Computed values

molybdenum disulphide (space group P63/mmc, No. 194)
functional: r2SCAN+D4
volume per atom: 19.8 Å³/atom
experiment: volume 17.73 Å³/atom (diffraction)

potassium protactinium oxide (KPaO3) (space group Pnma, No. 62)
functional: r2SCAN+rVV10
volume per atom: 16.2 Å³/atom

Ba3ZnMoO7 (space group Cmcm)
functional: r2SCAN
volume per atom: 14.8 Å³/atom

RbPb3O3F3 (space group R3)
functional: r2SCAN+rVV10
volume per atom: 18.5 Å³/atom

NaNbSeS (space group P3m1, No. 156)
functional: r2SCAN
volume per atom: 19.2 Å³/atom

bismuth fluoride (BiF4) (space group Cmce, No. 64)
functional: r2SCAN+rVV10
volume per atom: 12.4 Å³/atom

nickel zinc aluminum germanide (Ni3ZnAlGe) (space group P-6m2, No. 187), nonmagnetic calculation
functional: r2SCAN
volume per atom: 13.7 Å³/atom

chalcopyrite silver indium telluride
functional: r2SCAN
volume per atom: 34.1 Å³/atom
experiment: volume 33.02 Å³/atom (diffraction)

Hf2AlN MAX phase (space group P63/mmc)
functional: r2SCAN
volume per atom: 15.6 Å³/atom

hafnium zirconium ruthenium hydride (HfZrRu2H6) (space group Amm2, No. 38)
functional: r2SCAN
volume per atom: 8.7 Å³/atom

HgIn intermetallic (space group P-6m2, No. 187)
functional: r2SCAN
volume per atom: 26.1 Å³/atom
experiment: HgIn (R-3m): volume 24.34 Å³/atom (diffraction)

lithium iridium hydride (Li4IrH3) (space group P-6m2, No. 187)
functional: r2SCAN
volume per atom: 9.0 Å³/atom